Relaxed structures from a DFT study of interstitial Au in HfZrO4 (Cmmm)

They can include metastable forms and reference structures, such as a clean host or a free molecule. Learned potentials proposed many of the starting structures, and made any amorphous part.

A periodic cell (AuHf12O48Zr12, charge -5), relaxed in r2SCAN with forces of up to 0.31 eV/Å left:
73
Lattice="6.855 -6.8707 0 -6.855 -6.8707 0 0 0 -9.7154" pbc="T T T"
Hf 3.348 -10.292 -9.704
Hf -6.745 -6.796 -9.708
O 2.154 -7.163 -9.597
O 4.84 -6.802 -9.625
O -1.406 -3.463 -9.634
O 1.31 -3.187 -9.554
O -1.39 -10.176 -9.528
O -2.026 -7.056 -9.506
O 0.07 -5.527 -8.182
O 3.357 -4.788 -8.169
O 0.056 -12.367 -8.108
Zr 0.053 -10.229 -8.106
O -3.486 -9.028 -8.082
O 0.09 -8.172 -8.113
Zr -3.47 -6.954 -8.117
Zr 3.407 -6.9 -8.069
O -3.458 -4.784 -8.108
O 0.003 -1.268 -8.064
O 3.474 -9.025 -8.034
Zr -0.019 -3.402 -8.033
Hf -0.019 -13.664 -6.464
O -1.333 -10.371 -6.487
O 1.394 -10.338 -6.478
O -2.083 -6.854 -6.516
Hf 0.025 -6.861 -6.52
O -4.793 -6.842 -6.478
O 4.792 -6.77 -6.487
Hf -3.357 -3.493 -6.457
Hf 3.432 -3.487 -6.521
O 2.109 -6.802 -6.443
O -1.333 -3.494 -6.4
O 1.352 -3.519 -6.425
O -3.491 -8.957 -5.005
O 0.081 -8.215 -4.973
O -0.132 -1.333 -5.038
O 3.438 -8.989 -4.92
Zr -3.444 -6.846 -4.886
O -0.122 -5.593 -4.936
O 0.086 -12.466 -4.78
Zr 0.074 -10.321 -4.849
Zr 3.537 -6.838 -4.795
O -3.43 -4.742 -4.794
O 3.433 -4.714 -4.817
Zr 0.095 -3.51 -4.676
O -1.379 -10.1 -3.441
O 2.147 -7.157 -3.385
O -2.064 -7.127 -3.439
Hf -3.486 -10.087 -3.25
O 1.234 -2.396 -3.305
Hf 0.225 -0.344 -3.255
O 1.282 -10.293 -3.187
Hf 3.348 -10.188 -3.211
O 4.894 -6.971 -3.244
Hf 0.006 -6.89 -3.24
O -4.637 -6.779 -3.188
O -1.428 -3.309 -3.238
Au 1.651 -5.105 -2.17
O 0.084 -12.479 -1.664
Zr -0.407 -10.463 -1.632
O -3.331 -8.894 -1.58
O 3.465 -8.944 -1.567
O -0.065 -8.282 -1.627
Zr 3.598 -6.791 -1.559
Zr -3.003 -6.735 -1.613
O -1.031 -5.794 -1.621
O -3.469 -4.69 -1.626
O 4.398 -4.563 -1.643
Zr -0.065 -3.384 -1.584
O -0.123 -1.306 -1.464
O -4.682 -6.826 -0.07
Hf 0.075 -6.841 -0.136
Hf 3.341 -3.503 -0.117
O 1.283 -10.35 -0.049

A periodic cell (AuHf12O48Zr12, charge -5), relaxed in r2SCAN with forces of up to 0.11 eV/Å left:
73
Lattice="6.855 -6.8707 0 -6.855 -6.8707 0 0 0 -9.7154" pbc="T T T"
O -1.269 -10.385 -9.671
Hf -3.31 -10.311 -9.714
O 4.747 -6.869 -9.664
Hf 6.845 -6.871 -9.687
O -2.059 -6.774 -9.702
Hf -3.366 -3.428 -9.687
O -1.269 -3.326 -9.614
Zr 0.088 -10.302 -8.143
O -3.426 -8.961 -8.111
O 3.335 -8.947 -8.105
O 0.105 -8.174 -8.1
Zr 3.337 -6.868 -8.086
Zr -3.413 -6.819 -8.121
O 0.083 -5.487 -8.113
O 3.408 -4.762 -8.089
O -3.428 -4.701 -8.059
Zr 0.136 -3.365 -8.081
O 0.069 -12.416 -8.048
O 0.092 -1.301 -8.033
O 4.797 -7.028 -6.672
O -1.339 -10.362 -6.612
O -4.74 -6.921 -6.557
O -2.038 -6.74 -6.591
Hf -3.392 -10.303 -6.486
Hf 0.025 -6.792 -6.491
O -1.295 -3.386 -6.544
O 1.356 -10.348 -6.403
Hf 3.448 -10.199 -6.427
Hf -6.785 -6.812 -6.376
O 2.15 -6.771 -6.384
O 1.37 -3.436 -6.398
O -0.182 -8.195 -5.075
O -3.239 -8.937 -5.033
O -0.901 -12.578 -4.921
O 3.521 -8.842 -4.882
Zr 3.807 -6.632 -4.884
O -3.137 -4.613 -4.93
O -0.015 -1.388 -4.868
Zr -0.131 -10.32 -4.842
Zr -3.434 -6.825 -4.811
O 0.018 -5.597 -4.814
O 3.409 -4.626 -4.809
Zr -0.078 -3.54 -4.835
Au -5.147 -5.169 -3.595
O 1.167 -9.25 -3.328
Hf 0.183 -7.268 -3.269
O 2.184 -6.745 -3.281
O -1.422 -10.16 -3.217
Hf 3.403 -10.039 -3.181
Hf -3.538 -9.848 -3.206
O -4.527 -7.896 -3.174
O -1.945 -6.968 -3.236
O 1.305 -3.485 -3.226
O -1.354 -3.304 -3.208
Hf -0.005 -0.139 -3.217
O 4.795 -7.047 -3.097
Zr 0.144 -10.389 -1.779
Zr -3.405 -6.757 -1.738
O 0.052 -5.594 -1.66
O 3.435 -4.645 -1.666
Zr 3.405 -6.7 -1.617
Zr -0.034 -3.53 -1.595
O -0.231 -12.49 -1.518
O 3.366 -8.893 -1.522
O -3.015 -4.634 -1.517
O 0.035 -1.379 -1.536
O -3.2 -8.911 -1.402
O -0.053 -8.227 -1.45
O 1.422 -10.405 -0.055
O -4.77 -6.758 -0.082
Hf -0.034 -6.828 -0.023
O 2.065 -6.798 -0.036
O 1.403 -3.443 -0.04

A periodic cell (AuHf12O48Zr12, charge -5, atomic moments summing to 1.4 μB), relaxed in r2SCAN with forces of up to 0.19 eV/Å left:
73
Lattice="6.855 -6.8707 0 -6.855 -6.8707 0 0 0 -9.7154" pbc="T T T"
O 4.862 -6.882 -9.672
O -1.419 -3.402 -9.674
O 2.127 -7.304 -9.553
O -1.389 -10.113 -9.511
O -2.023 -7.038 -9.509
O 1.318 -2.983 -9.543
O 0.054 -12.37 -8.146
Zr 0.054 -10.218 -8.108
Zr -3.466 -6.938 -8.109
Zr 3.437 -6.894 -8.124
O 0.061 -5.503 -8.143
O -3.464 -4.783 -8.147
O 3.382 -4.78 -8.143
Zr 0.003 -3.391 -8.122
O -3.462 -9.001 -8.02
O 3.478 -9.042 -8.034
O 0.056 -8.153 -8.022
O -0.035 -1.242 -8.036
Hf -0.027 -13.635 -6.484
O -1.336 -10.364 -6.482
O 1.391 -10.319 -6.484
O -4.801 -6.834 -6.484
O -2.073 -6.787 -6.483
Hf 0.013 -6.8 -6.483
O 2.103 -6.821 -6.484
O 4.793 -6.827 -6.487
Hf -3.382 -3.522 -6.483
O -1.348 -3.457 -6.479
O 1.342 -3.462 -6.484
Hf 3.433 -3.484 -6.483
Zr 0.053 -10.216 -4.859
O -3.47 -9.002 -4.942
O 3.476 -9.041 -4.931
O 0.057 -8.153 -4.944
Zr -3.463 -6.939 -4.862
O -0.03 -1.24 -4.931
O 0.056 -12.37 -4.821
Zr 3.442 -6.893 -4.848
O 0.065 -5.502 -4.821
O -3.466 -4.785 -4.82
O 3.382 -4.781 -4.822
Zr 0.009 -3.389 -4.849
O -1.388 -10.115 -3.458
O -2.022 -7.044 -3.46
O 2.13 -7.297 -3.418
O 1.314 -2.986 -3.416
O 4.864 -6.877 -3.296
O -1.418 -3.401 -3.297
O 1.269 -10.307 -3.193
Hf 3.32 -10.275 -3.248
Hf -6.73 -6.876 -3.247
O -4.678 -6.845 -3.194
Hf 0.086 -6.838 -3.171
Hf 3.357 -3.443 -3.172
O 0.071 -12.427 -1.625
Zr -0.433 -10.38 -1.627
O 3.472 -8.996 -1.627
O -3.3 -8.887 -1.626
O -0.109 -8.267 -1.625
Zr 3.583 -6.886 -1.627
Zr -2.976 -6.773 -1.628
O -0.993 -5.772 -1.63
Au 1.719 -5.139 -1.619
O -3.48 -4.725 -1.626
O 4.436 -4.513 -1.624
Zr -0.142 -3.389 -1.631
O -0.026 -1.284 -1.625
O 1.27 -10.306 -0.056
O -4.681 -6.847 -0.057
Hf 0.084 -6.841 -0.078
Hf 3.357 -3.445 -0.079
Hf 3.32 -10.272 -0.005
Hf -6.733 -6.877 -0.004

A periodic cell (AuHf24O96Zr24, charge -5), relaxed in r2SCAN:
145
Lattice="-13.71 0 0 -6.855 -6.8707 9.7154 -6.855 6.8707 9.7154" pbc="T T T"
O -1.984 -0.003 0.043
Zr -10.331 -0.007 1.583
Zr -3.378 0.046 1.576
O -8.935 -0.087 3.236
Hf -6.848 -0.054 3.177
Hf -13.722 -0.014 3.232
O -4.766 -0.042 3.235
O -15.787 -0.018 3.27
O -11.646 -0.04 3.256
Zr -13.771 -3.404 4.837
Zr -10.283 -0.047 4.85
Zr -3.456 -0.01 4.849
O -13.805 1.307 4.803
O -6.799 1.279 4.795
O -10.3 2.044 4.805
O -3.485 2.113 4.841
O -10.34 -2.183 4.904
O -3.451 -2.109 4.878
O -13.729 -1.3 4.868
O -6.857 -1.339 4.879
Zr -6.792 3.396 4.859
Zr -13.759 3.45 4.894
O -12.418 3.093 6.31
O -8.228 3.222 6.277
Hf -10.415 -3.752 6.413
Hf -17.182 -3.5 6.467
O -8.252 -3.493 6.468
O -15.097 -3.421 6.465
O -12.425 -3.353 6.475
O -5.543 -3.448 6.492
O -15.813 -0.002 6.481
O -11.659 -0.01 6.467
O -8.943 -0.03 6.462
Hf -6.867 0.043 6.463
O -4.79 0.008 6.494
Hf -13.725 0.063 6.465
Hf -17.24 3.418 6.483
O -15.137 3.392 6.453
O -5.589 3.421 6.523
Hf -10.324 3.473 6.5
Au -11.944 5.198 7.79
O -10.319 -2.152 8.046
O -13.757 -5.462 8.132
O -6.826 -5.529 8.108
O -17.057 -4.795 8.09
Zr -13.755 -3.379 8.099
Zr -6.94 -3.415 8.084
O -17.165 -2.142 8.076
O -13.758 -1.283 8.096
O -6.859 -1.304 8.086
Zr -10.299 -0.059 8.076
Zr -17.141 -0.032 8.118
O -13.779 1.318 8.113
O -6.946 1.343 8.092
O -10.288 2.034 8.078
O -17.17 2.082 8.094
Zr -13.809 3.412 8.139
Zr -7.295 3.522 8.105
O -9.303 4.488 8.13
O -17.181 4.734 8.087
O -6.798 5.557 8.086
O -10.125 -4.713 8.21
Hf -10.379 3.441 9.623
Hf -13.606 6.767 9.603
Hf -17.162 -3.477 9.701
O -19.233 -3.445 9.68
O -15.079 -3.406 9.727
O -12.372 -3.413 9.695
Hf -10.294 -3.351 9.717
O -8.197 -3.363 9.742
O -18.499 -0.008 9.716
O -15.816 -0.027 9.734
Hf -13.726 0.01 9.746
O -11.652 -0.026 9.715
O -8.949 -0.038 9.716
Hf -6.861 0.039 9.704
O -19.317 3.446 9.655
Hf -17.257 3.404 9.699
O -15.135 3.425 9.741
O -15.73 -6.743 9.892
O -11.587 -6.54 9.865
O -12.42 3.011 9.88
O -8.252 3.191 9.921
O -13.698 -5.575 11.347
O -20.511 -5.546 11.333
O -17.195 -4.773 11.321
Zr -13.723 -3.51 11.329
Zr -20.53 -3.423 11.344
O -17.169 -2.134 11.311
O -13.712 -1.352 11.325
O -20.555 -1.319 11.32
Zr -10.292 0.055 11.338
O -17.201 2.096 11.324
Zr -20.523 3.413 11.322
Zr -13.735 3.387 11.324
O -17.187 4.747 11.28
O -10.356 4.779 11.255
O -20.53 5.542 11.314
O -13.643 5.5 11.274
O -10.205 -4.699 11.364
O -10.303 -2.074 11.354
Zr -17.148 -0.031 11.411
O -20.509 1.298 11.37
O -13.851 1.262 11.402
O -10.306 2.116 11.368
O -15.048 -3.464 12.929
O -21.917 -3.393 12.92
O -12.348 -3.432 12.911
Hf -10.271 -3.404 12.945
O -22.649 -0.025 12.943
O -11.659 -0.012 12.919
O -21.944 3.503 12.939
Hf -10.321 3.491 12.9
Hf -17.137 -3.488 12.973
O -19.23 -3.416 12.958
O -15.811 -0.087 12.99
Hf -13.763 -0.069 12.967
Hf -20.569 -0.021 12.971
O -18.495 -0.042 12.987
O -19.227 3.452 12.989
Hf -17.14 3.474 12.95
O -15.071 3.503 12.962
O -12.393 3.459 12.965
O -16.953 2.088 14.385
O -17.085 -2.161 14.496
O -20.565 1.381 14.492
O -10.358 2.147 14.507
O -10.307 -2.103 14.6
O -20.482 -1.279 14.64
O -13.673 -1.349 14.615
Zr -10.344 0.031 14.57
O -13.643 1.309 14.553
Zr -13.76 3.431 14.573
Zr -17.199 -0.076 14.721
O -22.592 0.255 15.976
O -18.358 0.981 16.099
Hf -13.605 0.021 16.204
O -11.529 -0.003 16.244
O -15.683 0.098 16.167
Hf -20.46 0.152 16.214
O -21.492 -1.097 17.73
Zr -23.54 -0.105 17.787
Zr -17.051 0.103 17.799
Hf -27.314 -0.001 19.413
O -25.248 -0.027 19.362

A periodic cell (AuHf24O96Zr24, charge -5), relaxed in r2SCAN:
145
Lattice="-13.71 0 0 -6.855 -6.8707 9.7154 -6.855 6.8707 9.7154" pbc="T T T"
Zr -10.274 -0.068 1.607
Zr -3.47 0.019 1.633
Hf -6.861 -0.054 3.25
O -15.79 0.029 3.208
Hf -13.73 0.029 3.229
O -11.652 0.003 3.186
O -8.956 -0.047 3.206
O -4.769 0.041 3.253
O -10.358 -2.161 4.783
O -17.059 -2.108 4.808
O -6.839 -1.401 4.796
O -13.647 -1.323 4.841
Zr -10.359 -0.037 4.846
O -6.972 1.262 4.772
Zr -17.093 0.043 4.902
O -13.688 1.332 4.881
O -10.314 2.085 4.898
O -17.141 2.172 4.887
Zr -6.782 3.347 5.028
O -8.943 -0.272 6.271
O -4.738 -0.299 6.324
O -15.095 3.677 6.276
O -5.664 4.462 6.416
O -8.193 -3.458 6.467
O -15.032 -3.427 6.481
O -12.345 -3.43 6.496
Hf -10.268 -3.382 6.461
O -5.476 -3.442 6.47
Hf -17.118 -3.337 6.473
O -15.711 -0.045 6.457
Hf -13.607 -0.022 6.485
O -11.556 -0.01 6.518
Hf -6.875 -0.002 6.474
O -12.455 3.437 6.526
Hf -10.379 3.462 6.492
O -8.309 3.537 6.458
Hf -17.201 3.61 6.48
Au -18.925 1.761 7.58
O -6.817 -5.588 8.049
O -13.686 -5.577 8.075
O -17.082 -4.71 8.091
O -10.27 -4.741 8.077
Zr -13.703 -3.467 8.124
Zr -6.83 -3.501 8.081
O -17.067 -2.093 8.12
O -10.202 -2.094 8.096
O -13.673 -1.354 8.097
O -6.837 -1.396 8.088
Zr -17.013 0.048 8.147
Zr -9.868 0.086 8.105
O -7.901 1.036 8.099
O -13.656 1.293 8.088
O -10.356 2.129 8.085
O -16.175 2.328 8.066
Zr -14.143 3.326 8.091
Zr -6.936 3.51 8.1
O -17.108 4.835 8.127
O -10.311 4.778 8.115
O -13.782 5.512 8.088
O -7.027 5.583 8.239
Hf -6.777 0.042 9.594
Hf -17.231 3.345 9.608
O -12.456 3.403 9.65
Hf -20.558 -6.779 9.717
O -18.476 -6.846 9.688
O -15.77 -6.848 9.722
O -19.189 -3.459 9.71
O -15.026 -3.456 9.741
O -12.344 -3.454 9.716
O -8.183 -3.469 9.716
Hf -17.113 -3.415 9.736
Hf -10.273 -3.4 9.699
Hf -13.589 -0.032 9.706
O -11.53 0.021 9.655
Hf -10.388 3.432 9.699
Hf -13.684 6.829 9.695
O -8.945 -6.79 9.752
O -18.418 -0.313 9.85
O -15.704 -0.002 9.76
O -8.298 3.414 9.765
O -8.888 -0.235 9.925
O -15.112 3.597 9.904
O -19.256 3.716 9.851
O -13.686 -5.571 11.308
O -17.129 -4.787 11.322
O -10.285 -4.749 11.321
Zr -20.548 -3.37 11.337
O -20.512 -1.308 11.346
O -13.633 -1.342 11.327
Zr -17.116 -0.048 11.332
Zr -10.323 -0.016 11.322
O -20.507 1.349 11.259
O -13.655 1.313 11.285
O -17.2 2.069 11.261
O -10.318 2.113 11.325
Zr -13.66 3.43 11.31
Zr -20.612 3.481 11.301
O -17.156 4.725 11.333
O -10.344 4.767 11.332
O -13.64 5.534 11.318
O -20.549 -5.504 11.361
Zr -13.691 -3.468 11.423
O -17.025 -2.165 11.394
O -10.343 -2.129 11.354
O -20.631 5.602 11.359
O -21.896 -3.427 12.935
O -19.184 -3.449 12.921
Hf -20.525 0.05 12.888
O -22.611 0.061 12.94
O -19.226 3.383 12.948
Hf -17.143 3.379 12.892
Hf -17.079 -3.504 12.967
O -15.036 -3.513 12.985
O -12.345 -3.496 13.002
Hf -10.27 -3.441 12.96
O -18.452 0.033 12.969
Hf -13.705 0.035 12.956
O -11.616 0.024 12.993
O -15.773 0.071 12.963
O -15.058 3.346 12.954
O -21.915 3.431 12.988
O -12.345 3.396 12.979
Hf -10.27 3.436 12.952
O -13.887 -1.362 14.376
O -17.203 -2.126 14.548
O -10.292 -2.045 14.492
O -20.485 -1.29 14.503
Zr -20.494 -3.409 14.571
Zr -17.079 -0.003 14.581
Zr -23.932 0.054 14.552
O -13.65 1.244 14.624
O -20.545 1.325 14.59
O -23.963 2.149 14.589
O -17.127 2.098 14.595
Zr -20.532 3.421 14.57
Zr -13.707 3.364 14.572
Hf -13.566 -0.364 16.14
Hf -20.517 -0.067 16.177
O -15.735 -0.073 16.184
O -22.605 0.003 16.179
O -18.445 -0.011 16.208
O -11.565 0.091 16.191
Zr -17.044 0.02 17.803
Zr -23.948 0.07 17.809
O -18.468 -0.002 19.393

A periodic cell (AuHf12O48Zr12, charge -3), relaxed in r2SCAN with forces of up to 0.14 eV/Å left:
73
Lattice="6.855 -6.8707 0 -6.855 -6.8707 0 0 0 -9.7154" pbc="T T T"
Hf 0.013 -13.724 -9.682
O -2.104 -6.947 -9.635
O 4.777 -6.815 -9.58
O -1.382 -3.463 -9.623
O 1.349 -3.333 -9.624
O -1.339 -10.087 -9.508
O 0.021 -12.39 -8.098
Zr 0.096 -10.284 -8.082
O -3.457 -8.998 -8.108
O 3.362 -8.985 -8.078
O 0.113 -8.203 -8.062
Zr -3.492 -6.911 -8.097
Zr 3.315 -6.871 -8.101
O 0.04 -5.575 -8.126
O -3.465 -4.776 -8.098
O 3.388 -4.76 -8.132
Zr 0.004 -3.453 -8.055
O 0.035 -1.312 -8.066
Hf -3.384 -10.322 -6.51
O -1.302 -10.338 -6.482
O -2.117 -6.905 -6.529
Hf -0.019 -6.864 -6.485
O 4.736 -6.822 -6.54
Hf 6.808 -6.833 -6.467
Hf -3.35 -3.453 -6.468
O -1.333 -3.487 -6.454
O 1.407 -10.338 -6.447
O -4.797 -6.851 -6.45
O 2.07 -6.799 -6.416
O 1.379 -3.509 -6.41
O -0.2 -1.349 -5.044
O 3.445 -8.974 -4.905
O -3.437 -8.937 -4.939
O 0.029 -8.228 -4.912
Zr -3.415 -6.801 -4.879
Zr 3.5 -6.839 -4.857
O -0.24 -5.616 -4.939
O 3.555 -4.725 -4.883
O 0.046 -12.487 -4.799
Zr 0.102 -10.388 -4.838
O -3.434 -4.73 -4.825
Zr 0.083 -3.488 -4.714
O -1.334 -10.128 -3.391
Hf -3.348 -10.103 -3.27
O 2.125 -7.173 -3.291
O -2.091 -6.961 -3.274
Hf -0.023 -6.954 -3.281
O 4.853 -6.929 -3.282
O 1.309 -10.331 -3.174
Hf 3.375 -10.183 -3.206
O -4.702 -6.796 -3.224
O -1.419 -3.387 -3.23
O 1.116 -2.343 -3.244
Hf 0.149 -0.379 -3.247
Au 1.774 -5.002 -2.597
O 0.08 -12.52 -1.655
Zr -0.329 -10.498 -1.584
O -3.407 -8.929 -1.594
O 3.479 -8.943 -1.562
O -0.07 -8.271 -1.635
Zr -3.331 -6.793 -1.603
Zr 3.662 -6.758 -1.613
O -3.399 -4.725 -1.625
Zr 0.001 -3.407 -1.62
O -0.329 -5.642 -1.489
O 4.439 -4.565 -1.526
O -0.254 -1.318 -1.444
O 1.303 -10.37 -0.063
O 2.099 -6.873 -0.062
Hf 3.417 -3.468 -0.052
Hf 3.406 -10.292 -0.001
Hf -0.005 -6.978 -0.034
O -4.765 -6.874 -0.045

A periodic cell (AuHf12O48Zr12, charge -4, atomic moments summing to 0.7 μB), relaxed in r2SCAN with forces of up to 0.25 eV/Å left:
73
Lattice="6.855 -6.8707 0 -6.855 -6.8707 0 0 0 -9.7154" pbc="T T T"
Hf 3.352 -10.289 -9.702
O 2.157 -7.129 -9.65
Hf -6.738 -6.803 -9.704
O 4.836 -6.789 -9.609
O -1.404 -3.466 -9.624
O 1.3 -3.197 -9.589
O -1.385 -10.183 -9.531
O -2.032 -7.057 -9.511
O 0.08 -5.533 -8.18
O 3.345 -4.786 -8.162
O 0.062 -12.373 -8.105
Zr 0.059 -10.246 -8.106
O -3.484 -9.031 -8.082
O 0.08 -8.177 -8.117
Zr -3.478 -6.949 -8.111
Zr 3.387 -6.898 -8.079
O -3.46 -4.783 -8.107
O 0.01 -1.272 -8.065
O 3.457 -9.017 -8.04
Zr -0.011 -3.4 -8.03
Hf -0.026 -13.674 -6.462
O -1.331 -10.38 -6.484
O 1.394 -10.333 -6.475
O -2.091 -6.857 -6.516
Hf 0.005 -6.859 -6.521
O -4.797 -6.846 -6.473
O 4.777 -6.773 -6.493
Hf -3.356 -3.489 -6.461
Hf 3.439 -3.488 -6.514
O 2.1 -6.813 -6.446
O -1.332 -3.488 -6.408
O 1.355 -3.51 -6.426
O -3.479 -8.955 -4.993
O 0.075 -8.214 -4.965
O -0.12 -1.336 -5.029
Zr 0.077 -10.335 -4.852
O 3.43 -8.985 -4.915
Zr -3.452 -6.834 -4.885
O -0.129 -5.596 -4.944
O 0.087 -12.47 -4.779
Zr 3.516 -6.851 -4.819
O -3.434 -4.74 -4.798
O 3.409 -4.717 -4.801
Zr 0.098 -3.51 -4.686
O -1.374 -10.093 -3.436
O -2.064 -7.105 -3.424
Hf -3.462 -10.073 -3.257
O 2.158 -7.144 -3.338
Hf -0.002 -6.911 -3.27
O 4.882 -6.947 -3.268
O 1.227 -2.417 -3.265
Hf 0.225 -0.341 -3.251
O 1.283 -10.297 -3.184
Hf 3.345 -10.19 -3.212
O -4.637 -6.79 -3.183
O -1.424 -3.321 -3.244
Au 1.659 -5.094 -2.228
O 0.07 -12.478 -1.665
Zr -0.394 -10.457 -1.631
O -3.34 -8.896 -1.575
O 3.489 -8.946 -1.569
O -0.055 -8.276 -1.633
Zr 3.66 -6.79 -1.568
Zr -3.003 -6.733 -1.606
O -0.941 -5.79 -1.599
O -3.447 -4.699 -1.626
O 4.363 -4.548 -1.645
Zr -0.094 -3.38 -1.582
O -0.161 -1.3 -1.466
O 1.286 -10.349 -0.053
Hf 0.069 -6.874 -0.101
O -4.683 -6.828 -0.074
Hf 3.348 -3.492 -0.093

A periodic cell (AuHf12O48Zr12, charge -1), relaxed in r2SCAN with forces of up to 0.14 eV/Å left:
73
Lattice="6.855 -6.8707 0 -6.855 -6.8707 0 0 0 -9.7154" pbc="T T T"
O 1.371 -10.633 -9.657
O -1.365 -10.311 -9.692
Hf -0.079 -6.762 -9.691
Hf -3.382 -3.604 -9.712
O -1.316 -3.518 -9.676
Hf 3.385 -3.471 -9.709
O -2.103 -6.581 -9.552
O 2.164 -6.493 -9.636
O 3.416 -8.972 -8.198
O -0.014 -12.433 -8.074
Zr 0.021 -10.295 -8.116
O -3.419 -8.969 -8.141
O -0.018 -8.179 -8.104
Zr -3.5 -6.859 -8.1
Zr 3.458 -6.843 -8.121
Zr 0.044 -3.434 -8.085
O 0.037 -1.323 -8.125
O 0.021 -5.527 -8.008
O -3.417 -4.735 -8.008
O 3.5 -4.716 -8.049
Hf -3.374 -10.254 -6.482
O -1.309 -10.291 -6.474
O 1.367 -10.238 -6.511
Hf 3.45 -10.201 -6.495
O -4.808 -6.86 -6.494
O -2.086 -6.915 -6.484
O 2.098 -6.916 -6.498
O 4.791 -6.882 -6.476
O -1.327 -3.369 -6.481
O 1.384 -3.408 -6.484
Hf -0.022 -0.021 -6.48
Hf -0.01 -6.902 -6.446
O -3.48 -4.708 -4.951
O 0.054 -12.44 -4.872
Zr 0.076 -10.325 -4.883
Zr -3.467 -6.82 -4.885
Zr 3.423 -6.846 -4.871
O 0.047 -5.56 -4.864
O 3.436 -4.721 -4.903
Zr 0.029 -3.486 -4.872
O 0.04 -1.343 -4.853
O -3.423 -8.95 -4.846
O 3.414 -8.961 -4.814
O 0.055 -8.211 -4.797
O -2.056 -6.579 -3.465
O -1.37 -10.313 -3.34
Hf -6.752 -6.906 -3.257
O 4.829 -6.849 -3.278
O 2.134 -6.685 -3.3
Hf -3.42 -3.515 -3.255
O -1.328 -3.486 -3.295
Hf 3.382 -3.425 -3.278
O 1.339 -10.43 -3.244
O -4.696 -6.901 -3.198
Hf 0.011 -6.898 -3.174
O 1.336 -3.436 -3.23
Zr -0.225 -10.4 -1.676
O 3.699 -9.047 -1.658
O -1.083 -7.9 -1.678
Zr -3.064 -6.985 -1.664
Zr 3.547 -6.804 -1.661
O -3.348 -4.812 -1.651
O 3.565 -4.73 -1.657
O -0.04 -12.433 -1.65
O -3.5 -9.023 -1.622
O 0.048 -5.5 -1.624
Zr -0.059 -3.409 -1.633
O 0.011 -1.322 -1.617
Au 1.464 -8.508 -1.075
O -4.716 -6.883 -0.057
O 4.828 -6.859 -0.013
Hf -6.759 -6.848 -0.003
O 1.34 -3.454 -0.017

A periodic cell (AuHf12O48Zr12, charge -2, atomic moments summing to 0.7 μB), relaxed in r2SCAN with forces of up to 0.25 eV/Å left:
73
Lattice="6.855 -6.8707 0 -6.855 -6.8707 0 0 0 -9.7154" pbc="T T T"
O -1.333 -10.274 -9.651
O 1.395 -10.296 -9.708
O -2.113 -6.809 -9.66
Hf -3.378 -3.451 -9.708
Hf -0.016 -0.043 -9.712
O 4.758 -6.892 -9.622
O -1.277 -3.562 -9.607
O 0.057 -12.421 -8.102
Zr 0.053 -10.305 -8.084
O -3.446 -8.973 -8.113
O 3.414 -8.991 -8.109
O 0.041 -8.171 -8.127
Zr -3.491 -6.857 -8.102
Zr 3.321 -6.883 -8.119
O 0.078 -5.543 -8.088
O -3.418 -4.769 -8.071
O 3.377 -4.761 -8.095
Zr 0.113 -3.465 -8.09
O 0.021 -1.357 -8.111
O 4.735 -6.916 -6.569
Hf -3.341 -10.293 -6.486
O -1.309 -10.238 -6.495
O -4.799 -6.881 -6.456
O -2.115 -6.877 -6.527
Hf -0.022 -6.881 -6.492
Hf 6.808 -6.902 -6.501
Hf -3.373 -3.415 -6.485
O -1.286 -3.398 -6.506
O 1.394 -10.239 -6.427
O 2.065 -6.919 -6.432
O 1.407 -3.392 -6.44
O -0.229 -12.389 -5.072
O 3.604 -9.008 -4.894
O -0.182 -8.109 -4.896
Zr -3.422 -6.937 -4.887
Zr 3.509 -6.888 -4.875
O -0.036 -5.474 -4.936
O -3.406 -4.797 -4.922
O 3.493 -4.759 -4.93
Zr 0.05 -3.315 -4.864
Zr 0.068 -10.273 -4.768
O -3.413 -9.008 -4.836
O 0.031 -1.238 -4.817
Hf 0.129 -13.357 -3.276
O 1.117 -11.398 -3.29
O -1.403 -10.353 -3.251
O 4.835 -6.795 -3.275
O -2.109 -6.728 -3.273
Hf -0.057 -6.681 -3.293
O 2.094 -6.492 -3.344
O -1.33 -3.527 -3.297
O -4.729 -6.962 -3.235
Hf -3.358 -3.639 -3.249
Hf 3.41 -3.547 -3.24
O 1.331 -3.43 -3.213
Au 1.717 -8.717 -2.764
Zr 0.005 -10.346 -1.655
O 0.023 -1.253 -1.666
O -3.389 -9.016 -1.644
O -0.325 -8.088 -1.578
Zr -3.372 -6.95 -1.614
Zr 3.582 -6.931 -1.635
O -0.024 -5.475 -1.618
O -3.42 -4.808 -1.587
O 3.487 -4.78 -1.578
Zr -0.099 -3.301 -1.606
O -0.211 -12.423 -1.459
O 4.01 -9.076 -1.49
O 2.074 -6.911 -0.091
O 1.368 -3.388 -0.057
Hf -3.388 -10.319 -0.009
O -4.779 -6.883 -0.049
Hf -0.022 -6.831 -0.035
